Ba2CoTaO6 (space group C2/c) | r²SCAN+U | largest atom-resolved magnetic moment 3.00 μ_B | magnetization 0.00 T | lowest energy among non-FM spin configurations, referenced to FM -28 meV per magnetic atom
RbPaS3 (space group No. 140) | DFT-r2SCAN | formation energy -1.83 eV/atom
Ba2PCl (space group No. 166) | DFT-PBE | V/N 36.0 Å^3/atom [lab value: volume = 35.15 Å³/atom (diffraction)]
TaNi3 (space group No. 51) | DFT-r2SCAN | formation energy -0.33 eV/atom
LiPd7 (space group No. 225) | DFT-PBE | theoretical VBM–CBM gap 0.00 eV
NaInTe2 (space group No. 119) | HSEsol | theoretical E_g (direct) 1.57 eV | calculated density 4.96 g/cm^3 | formation energy with respect to competing phases 77 meV atom⁻¹
LuScS3 (space group No. 62) | DFT-r2SCAN | V/N 20.7 Å^3/atom
EuGe (space group No. 123) | DFT-PBE | largest atom-resolved magnetic moment 6.76 μ_B | magnetization 0.00 T | abs(P(E_F)) 0.0 % | lowest energy among non-FM spin configurations, referenced to FM -26 meV per magnetic atom
BaMnRuAs2 (space group No. 129) | DFT-r2SCAN | formation energy -0.90 eV/atom
LiCr2F6 (space group R3) | DFT-PBE | V/N 12.2 Å^3/atom
spinel LiNi2O4 | r²SCANh | total magnetic moment per atom 0.00 μ_B/atom
C3H6PN (space group P21/m) | r²SCAN+D4 | formation energy -0.04 eV/atom
Pa8Ni6In (space group No. 148) | DFT-r2SCAN | Young's modulus 88 GPa
NaZnP (space group F-43m) | DFT-HSE06 | theoretical E_g (direct) 1.42 eV | calculated density 3.49 g/cm^3 | formation energy with respect to competing phases 169 meV atom⁻¹
Cs2SrBr4 (space group No. 55) | r²SCAN+rVV10 | formation energy -2.20 eV/atom
Ba2Fe2O5 (space group I4/mmm) | r²SCAN+rVV10 | V/N 14.5 Å^3/atom
Ti2Ge3O10 (space group No. 8) | DFT-PBEsol | total magnetic moment per atom 0.00 μ_B/atom
NH4H2PS2 (space group No. 67) | r²SCAN+D4 | total magnetic moment per atom 0.00 μ_B/atom
LuOF (space group No. 129) | r²SCAN+rVV10 | calculated density 9.31 g/cm^3 | atomisation energy per atom 6.94 eV/atom
MgAl3ZrN5 (space group No. 160) | DFT-r2SCAN | formation energy -1.56 eV/atom
La2YCl9 (space group No. 173) | DFT-HSE06 | formation energy -2.53 eV/atom
LuCr3Se6 (space group No. 12) | r²SCAN+rVV10 | total magnetic moment per atom 0.00 μ_B/atom
β-Cu2P2O7 | DFT-r2SCAN | O2 release energy 4.27 eV per molecule | first-step weight loss due to O2 release 5.3 %
Ba2NiWO6 (space group No. 166) | DFT-r2SCAN | largest atom-resolved magnetic moment 1.69 μ_B | magnetization 0.17 T | lowest energy among non-FM spin configurations, referenced to FM 0.0 meV per magnetic atom [lab value: Ba2NiWO6 (perovskite, Fm-3m): ordered moment = 2.3 μB (for Ni, neutron diffraction)]
LiAgFe2O4 (space group P-3m1) | r²SCAN+U | formation energy -1.54 eV/atom
NaNiFeF6 (space group R3) | r²SCAN+U | theoretical VBM–CBM gap 3.39 eV
LiNi3 (space group No. 44), double counting: fixed, kelvin: 600 | PBEsol+DMFT at 600 K with a fixed double counting, paramagnetic | gap in the paramagnetic DMFT spectral function 0.0 eV | mass renormalisation factor within DMFT 2.1 | Sommerfeld parameter γ per f.u. in dynamical mean-field theory (DMFT) 42.9 mJ/(mol K²) | largest screened local moment along one axis from paramagnetic DMFT 0.3 μ_B | maximum DMFT instantaneous local moment √⟨m_z²⟩ 1.01 μ_B
Fe2TiS4 (space group No. 121) | DFT-r2SCAN | formation energy -0.84 eV/atom
BiCoAsO6 (space group No. 1) | r²SCAN+U (remark: the magnetic order is undecided) | total magnetic moment per atom 0.11 μ_B/atom
Na5Nb2Se8I5 (space group P1) | r²SCAN+rVV10 | calculated density 4.31 g/cm^3 | formation energy with respect to competing phases 86 meV atom⁻¹ | atomisation energy per atom 3.38 eV/atom
K2BiNbO6 (space group No. 38) | DFT-HSE06 | theoretical VBM–CBM gap 0.46 eV
Rb2Cu2TiS4 (space group P42/mcm) | DFT-r2SCAN | total magnetic moment per atom 0.00 μ_B/atom